Simulation summary

* MoAg (R-3m): PET-OMat-S (machine-learned potential) (remark: without LO-TO splitting) maximum zone-center phonon frequency (no LO-TO splitting) 185 cm⁻¹
* LaRu2Si2 (I4/mmm): r2SCAN (remark: without LO-TO splitting) maximum zone-center phonon frequency (no LO-TO splitting) 397 cm⁻¹
* MoSSe (P-6m2), +1% biaxial strain in the (0001) plane: PBE+D3(BJ) (remark: without LO-TO splitting) maximum zone-center phonon frequency (no LO-TO splitting) 450 cm⁻¹ [measured: MoSSe (Janus 2H-type monolayer, P3m1): highest zone-centre phonon = 444 cm⁻¹ (monolayer, 10 K, Raman)]
* CaZrFe4 (F-43m): MACE-MPA-0 (machine-learned potential) (remark: without LO-TO splitting) maximum zone-center phonon frequency (no LO-TO splitting) 232 cm⁻¹
* SnMoTe4 (P2/m): LDA (remark: without LO-TO splitting) maximum zone-center phonon frequency (no LO-TO splitting) 209 cm⁻¹
* Mg6SeTe5 (Cmmm), +0.8% biaxial strain in the (001) plane: MACE-MPA-0 (machine-learned potential) (remark: without LO-TO splitting) maximum zone-center phonon frequency (no LO-TO splitting) 172 cm⁻¹
* rocksalt hafnium nitride (Fm-3m): WC (remark: without LO-TO splitting) maximum zone-center phonon frequency (no LO-TO splitting) 505 cm⁻¹
* lithium hexachloroniobate (R-3): PBE (remark: without LO-TO splitting) maximum zone-center phonon frequency (no LO-TO splitting) 356 cm⁻¹
* vacancy-ordered double perovskite Cs2SnCl6 (Fm-3m): PBEsol (remark: without LO-TO splitting) maximum zone-center phonon frequency (no LO-TO splitting) 292 cm⁻¹ [measured: highest zone-centre phonon = 308 cm⁻¹ (vacancy-ordered double perovskite, powder, Raman spectroscopy)]
* PbRuO3S (Amm2): SevenNet-l3i5 (machine-learned potential) (remark: without LO-TO splitting) maximum zone-center phonon frequency (no LO-TO splitting) 433 cm⁻¹
* WMoTe4, sheet, +1.6% biaxial strain in its plane: LDA (remark: without LO-TO splitting) maximum zone-center phonon frequency (no LO-TO splitting) 289 cm⁻¹
* indium monosulfide (R3m), on the lattice of InSe: r2SCAN+rVV10 (remark: without LO-TO splitting) maximum zone-center phonon frequency (no LO-TO splitting) 267 cm⁻¹ [measured: unstrained InS (Pnnm): highest zone-centre phonon = 317.6 cm⁻¹ (single crystal, 300 K, Raman scattering)]
* gallium selenide, sheet: MACE-MPA-0+D3(BJ) (machine-learned potential) (remark: without LO-TO splitting) maximum zone-center phonon frequency (no LO-TO splitting) 289 cm⁻¹
* Ni6CSi2 (P-62m): PET-OMat-S (machine-learned potential) (remark: without LO-TO splitting) maximum zone-center phonon frequency (no LO-TO splitting) 511 cm⁻¹
* PtOS (P4/nmm): PBEsol (remark: without LO-TO splitting) maximum zone-center phonon frequency (no LO-TO splitting) 425 cm⁻¹
* Zn2SSe (P3m1), +1% uniaxial strain along [11-20]: Stillinger-Weber (force field) (remark: without LO-TO splitting) maximum zone-center phonon frequency (no LO-TO splitting) 444 cm⁻¹
* Hg3STe2 (P3m1), +0.75% uniaxial strain along [0001]: PBE+D3 (remark: without LO-TO splitting) maximum zone-center phonon frequency (no LO-TO splitting) 235 cm⁻¹
* monoclinic InSe (C2/m), +2.25% uniaxial strain along [010], other dimensions held: PBE+D3(BJ) (remark: without LO-TO splitting) maximum zone-center phonon frequency (no LO-TO splitting) 208 cm⁻¹ [measured: unstrained InSe (gamma (layered), R3m): highest zone-centre phonon = 227 cm⁻¹ (Raman)]
* Al3GaN4 (Pm-3m), at 4 GPa: revPBE (remark: without LO-TO splitting) maximum zone-center phonon frequency (no LO-TO splitting) 669 cm⁻¹
* ZrSnTe4 (P-3m1): r2SCAN+D3(BJ) (remark: without LO-TO splitting) maximum zone-center phonon frequency (no LO-TO splitting) 212 cm⁻¹
* InGaAl2N4 (Cm), +1.2% uniaxial strain along [010]: PBEsol (remark: without LO-TO splitting) maximum zone-center phonon frequency (no LO-TO splitting) 713 cm⁻¹
* Mn3Ag2Al5 (P4/mmm): MACE-MPA-0 (machine-learned potential) (remark: without LO-TO splitting) maximum zone-center phonon frequency (no LO-TO splitting) 280 cm⁻¹
* Pb3SiGe4 (P3m1): SevenNet-0 (machine-learned potential) (remark: without LO-TO splitting) maximum zone-center phonon frequency (no LO-TO splitting) 336 cm⁻¹
* MnFeNi2 (P4/mmm): MACE-MPA-0 (machine-learned potential) (remark: not the ground state; without LO-TO splitting) maximum zone-center phonon frequency (no LO-TO splitting) 275 cm⁻¹